Q: What does r²SCAN give for Au diffusing interstitially in ordered zincblende InGaAs$_2$ (q=+1)?
A: The migration energy barrier E$_m$ within the (0 0 1) plane is 0.48 eV.

Task: estimate the r²SCAN+rVV10 with HSE06 band edges result for an As vacancy defect in K$_4$ZnAs$_2$ [R-3m, rhombohedral] (in the growth that favours it most) (remark: further charges may be stable).
Answer: formation energy (E$_F$ = E$_g$/2) 0.28 eV

Q: What does r²SCAN with HSE06 band edges give for Tl on Pb's site in PbB4O7 [Pmn21] (in the growth that favours it most)?
A: The defect formation energy of the +1 charge state for E$_F$ at the valence band edge is 0.03 eV, the defect formation energy of the 0 charge state for E$_F$ at the valence band edge is 1.12 eV and the defect formation energy of the -1 charge state for E$_F$ at the valence band edge is 2.79 eV.

Q: What does HSE give for Cu$_2$GaAlSe$_4$ (110) [I-4, tetragonal] (CuAlSe$_2$ termination above CuGaSe$_2$, from the bulk band edges)?
A: The electron affinity is 4.1 eV.

Task: estimate the r²SCAN with HSE06 band edges result for an Ag vacancy defect in 3R-silver indium oxide (in equilibrium with the phases into which the crystal would decompose).
Answer: defect formation energy of the 0 charge state for E$_F$ at the valence band edge 2.45 eV and defect formation energy of the -1 charge state for E$_F$ at the valence band edge 2.54 eV

Task: estimate the r²SCAN with HSE06 band edges result for a F-on-O substitution in GaAl$_3$O$_6$ [R-3, rhombohedral] (site 18f at 0.0 0.31 0.13, in the growth that favours it most) (remark: further charges may be stable).
Answer: defect formation energy of the +1 charge state for E$_F$ at the valence band edge -2.95 eV, defect formation energy of the 0 charge state for E$_F$ at the valence band edge 2.91 eV and defect formation energy of the -1 charge state for E$_F$ at the valence band edge 10.30 eV

Q: What does r²SCAN+rVV10 with HSE06 band edges give for a Se interstitial in Rb$_2$CuTaSe$_4$ [Fddd, orthorhombic] (in the growth that favours it most)?
A: The formation energy (E$_F$ = E$_g$/2) is 1.01 eV.

Q: What does PBE0 give for Ge on In's site next to W on In's site in bixbyite In2O3 [Ia-3]?
A: The E$_{bind}$ ((Ge$_{In}$-W$_{In}$)$^{4+}$ from Ge$_{In}^{+}$ + W$_{In}^{3+}$, positive = bound) is -0.72 eV.

Task: estimate the r²SCAN+U result for a random alloy of V$_{0.25}$Ti$_{0.75}$O$_2$ [C2/m, monoclinic].
Answer: formation energy -3.1 eV/atom

Task: estimate the r²SCAN with HSE06 band edges result for a F-on-O substitution in KNaSmTaO$_5$ [P4/nmm, tetragonal] (site 8j at 0.02 0.02 0.67, in the growth that favours it most) (remark: further charges may be stable).
Answer: formation energy (E$_F$ = E$_g$/2) -0.58 eV

Task: estimate the HSE result for a Ga–vacancy defect pair (Ga$_{As}$–Vac$_{As}$) in cubic gallium arsenide (remark: Ga_As–v_As(-3) can rearrange into a lower defect; Ga_As–v_As can rearrange into a lower defect).
Answer: transition level ε(−/3−) measured from the VBM 1.19 eV and transition level ε(−/3−) measured down from the CBM 0.16 eV

Task: estimate the r²SCAN+rVV10 with HSE06 band edges result for Ag on Cd's site in zinc-blende CdSe [F-43m] (in the growth that favours it most) (remark: further charges may be stable).
Answer: defect formation energy of the 0 charge state for E$_F$ at the valence band edge 0.74 eV and defect formation energy of the -1 charge state for E$_F$ at the valence band edge 1.44 eV

Task: estimate the r²SCAN result for barium diselenite (011) [P2$_1$/c, monoclinic] (a half-occupied layer of O termination above Se, O, O, Se, a half-occupied layer of O and O, from the bulk band edges).
Answer: electron affinity 2.9 eV

Q: What does r²SCAN with HSE06 band edges give for a Ni-on-Mg substitution in MgCuAs [P4/nmm, tetragonal] (in the growth that favours it most)?
A: The defect formation energy of the +1 charge state for E$_F$ at the valence band edge is 2.10 eV, the defect formation energy of the 0 charge state for E$_F$ at the valence band edge is 1.40 eV, the defect formation energy of the -1 charge state for E$_F$ at the valence band edge is 1.50 eV and the defect formation energy of the -2 charge state for E$_F$ at the valence band edge is 1.60 eV.

Q: What does r²SCAN with HSE06 band edges give for antisite Lu on the Ta sublattice in fergusonite lutetium tantalate [C2/c, monoclinic] (in the growth that favours it most) (remark: further charges may be stable)?
A: The defect formation energy of the 0 charge state for E$_F$ at the valence band edge is 4.12 eV, the defect formation energy of the -1 charge state for E$_F$ at the valence band edge is 4.39 eV and the defect formation energy of the -2 charge state for E$_F$ at the valence band edge is 5.97 eV.

Task: estimate the r²SCAN result for the (110) surface of La4As2O3S6 [Iba2] (ending in S over As, S and La, from the bulk band edges).
Answer: electron affinity 4.3 eV

Q: What does r²SCAN give for a random alloy of AgGa$_{0.9}$In$_{0.1}$O$_2$ [R-3m, rhombohedral]?
A: The mean Ga–O NN distance is 2.00 angstrom and the mean In–O NN distance is 2.14 angstrom.

Q: What does r²SCAN give for Sr$_5$InGe$_2$ (112) [I4/mcm, tetragonal] (a half-occupied layer of Sr termination above Sr)?
A: The sphere-integrated magnetic moment of the topmost indium atoms is 0.28 Bohr magnetons.

Q: What does r²SCAN+rVV10 with HSE06 band edges give for F on S's site in WSeS [P-3m1]?
A: The unpaired electron number in the q = +1 state is 0.00, the unpaired electron number in the q = 0 state is 1 and the unpaired electron number in the q = -1 state is 0.00.

Q: What does r²SCAN give for the (201) surface of W2Ga5 [P4/mbm] (ending in WGa over Ga)?
A: The work function φ is 4.4 eV.

Task: estimate the r²SCAN result for a random alloy of Mg0.938Zn0.062O [Fm-3m].
Answer: enthalpy of mixing -0.8 meV per atom, symmetric Margules parameter W -0.028 eV per shared site, density 3.82 g/cm³ and (V − V$_{Vegard}$)/V$_{Vegard}$ 0.0 %

Task: estimate the r²SCAN result for Pd$_3$Pt$_2$Ag (100) [P4/mmm, tetragonal] (Pd (out of 3 Pd) termination above PtAg (out of Pt$_2$Ag) and 3 Pd).
Answer: work function φ 4.8 eV

Task: estimate the r²SCAN+rVV10 result for the (0001) surface of 2H-WS2 [P63/mmc] (ending in S over W, from the bulk band edges).
Answer: electron affinity 4.2 eV
When WS2 (R3m) is measured, the electron affinity is 3.62 eV (film, 1 layer, inverse photoemission with UPS).

Task: estimate the r²SCAN with HSE06 band edges result for N on O's site in Al2Si2O7 [C2/c] (site 8f at 0.22 0.27 0.37) (remark: further charges may be stable).
Answer: unpaired electron number in the q = 0 state 1 and unpaired electron number in the q = -1 state 0.00